DFT results

Crystal & Symmetry & Case & expt. & Theory & Remark & Result \\
\hline
CuLa$_3$O$_6$ & P2/m, No. 10 & absolute temperature 300 K & - & r²SCAN & - & cutoff frequency for 50% of the phonon heat transport 56 cm^-1; cutoff frequency for 90% of the phonon heat transport 248 cm^-1 \\
ordered Sr$_{0.5}$Ca$_{0.5}$SnO$_3$ & Pmn2$_1$, No. 31 & - & - & r²SCAN & - & Fröhlich coupling constant α for electrons 1.79; stabilisation energy of the electron polaron 114 meV; electron effective mass including polaronic renormalisation 0.55 m₀; Frohlich coupling strength for holes 4.99; E$_{bind}$ of the hole polaron 334 meV; polaron-renormalised hole mass 12 m₀ \\
CoCr$_4$MgO$_8$ & F$\bar{4}$3m, No. 216 & - & - & r2SCAN+U and HSE06 & signs depend on the cell's orientation & piezoelectric tensor component e$_{14}$ -0.13 C/m² \\
Bi$_2$Se$_7$Sn$_4$ & C2/m, No. 12 & - & - & r2SCAN + spin-orbit coupling & The undoped crystal's own electrons and holes change the coefficient by 10 μV/K or more up to 10²⁰ per cm³ at 300 K, up to 10²⁰ at 600 K and up to 10²¹ at 900 K, and the second set's often at heavier doping and lower temperature too. Those values, of which some even have their sign reversed, hang on the overlap, and on giving electrons and holes the same relaxation time. r2SCAN can close a real gap. HSE06 gives these bands no gap & thermoelectric power of the undoped crystal along its lowest-resistivity direction at 300 K -70 uV/K; thermoelectric power of the undoped crystal along its lowest-resistivity direction at 600 K -51 uV/K; thermoelectric power of the undoped crystal along its lowest-resistivity direction at 900 K -39 uV/K; undoped Seebeck coefficient along the second-best conducting direction at 300 K -74 uV/K; undoped Seebeck coefficient along the second-best conducting direction at 600 K -88 uV/K; undoped Seebeck coefficient along the second-best conducting direction at 900 K -95 uV/K \\
AlCdSSb & R3m, No. 160 & - & - & r2SCAN+rVV10 and r2SCAN & signs depend on the cell's orientation & piezoelectric coefficient d$_{15}$ 3.0 pC/N; piezoelectric coefficient d$_{22}$ 0.3 pC/N; piezoelectric coefficient d$_{31}$ -0.2 pC/N; piezoelectric coefficient d$_{33}$ -3.6 pC/N \\
Ba$_2$SiO$_4$ (barium orthosilicate) & Pnma, No. 62 & - & highest zone-centre phonon 910 cm⁻¹ (powder, Raman) & r²SCAN & has imaginary modes; without LO-TO splitting & highest phonon wavenumber at q = 0 (without LO–TO splitting) 898 cm^-1 \\
FeGaMnO$_4$ & Imma, No. 74 & - & - & r2SCAN+U & - & Ga a-axis RMS displacement at 298 K 0.062 Å; u$_{rms}$(Ga) along b at 298 K 0.070 Å; Ga c-axis RMS displacement at 298 K 0.066 Å; O a-axis RMS displacement at 298 K 0.072 Å; u$_{rms}$(O) along b at 298 K 0.074 Å; O c-axis RMS displacement at 298 K 0.073 Å \\
CH$_3$LiO$_3$ (lithium formate monohydrate) & Pna2$_1$, No. 33 & - & - & r2SCAN+rVV10 and r2SCAN & - & frequency ω of the strongest infrared-active mode 3158 cm^-1; absolute infrared intensity of the most intense band 1607 km/mol; infrared intensity sum 5954 km/mol; highest infrared-active longitudinal optical mode frequency 3494 cm^-1 \\
GaSnSr & P6$_3$/mmc, No. 194 & - & - & PBEsol + spin-orbit coupling & - & maximum phonon energy 24 meV \\
CaGeN2 & I-42d & holes & - & HSE06 + spin-orbit coupling & - & peak thermoelectric power factor per relaxation time at 600 K for a thermopower magnitude of 100 μV/K or more 15 ×10¹⁰ W/(m K² s) \\
AgCaF$_6$Sc & P4$_2$nm, No. 102 & - & - & r²SCAN & - & specific heat at constant volume at 298 K 0.639 J g⁻¹ K⁻¹ \\
Cl$_4$GdNa & P$\bar{1}$, No. 2 & - & - & r2SCAN+rVV10 & - & nearest-neighbour Gd–Cl distance 2.60 Å; nearest-neighbour Na–Cl distance 2.73 Å \\